First-principles data

Calculations on the (001) surface of B20 RuGe (space group P213) (7.2 Å film) with LDA yield a work function φ of 4.93 eV.
With r2SCAN, we obtain for As at the Se position (next to 3 Hf) in a sheet of VHf$_{3}$Se$_{8}$ (x_As = 12.5%) a work function φ of 5.81 eV.
Calculations on a (100)-oriented Ni$_{2}$LuB$_{2}$C surface (space group #139) (t$_{film}$ = 3.4 Å) with PBEsol yield a work function φ of 4.32 eV.
With r2SCAN, we obtain for a (110)-oriented CsCl-type AgLi surface (space group #221) (t$_{film}$ = 11.1 Å) a work function φ of 3.43 eV.
Calculations on a (11-20)-oriented Hg surface (space group #194) (t$_{film}$ = 6.5 Å) with LDA yield a work function φ of 3.36 eV. As measured, Hg (solid, R-3m) has a work function of 4.49 eV.
Calculations on a (100)-oriented WHfO$_{4}$ surface (space group #119) (t$_{film}$ = 4.0 Å) with vdW-DF-cx yield a work function φ of 3.72 eV.
Calculations on a free-standing 2D crystal of C (space group #166) (number of layers: 3) with PBE yield a work function φ of 4.34 eV. Measurements on C (graphene, P63/mmc) find a work function of 4.6 eV (monolayer).
Calculations on a (10-10)-oriented Hf$_{2}$CN surface (space group #164) (t$_{film}$ = 8.2 Å) with r2SCAN yield a work function φ of 3.52 eV.